Calculated properties

| compound | symmetry | theory | V/N [A^3/atom] | measured |
|---|---|---|---|---|
| LuAgSn | P63mc | MACE-MPA-0 (machine-learned potential) | 23 | - |
| tetragonal InTiSc2O | P4/mmm, No. 123 | r2SCAN meta-GGA | 17 | - |
| orthorhombic Ru | Cmcm, No. 63 | TM | 14 | Ru (P63/mmc): volume 13.57 Å³/atom (diffraction) |
| orthorhombic ZnHg2SeTe2 | Imm2, No. 44 | Stillinger-Weber (force field) | 30 | - |